[r²SCAN] K2U2O7 (space group P21/c): volume = 16.8 Å³ per atom [measured: K2U2O7 (P21): volume 15.93 Å³/atom (diffraction)]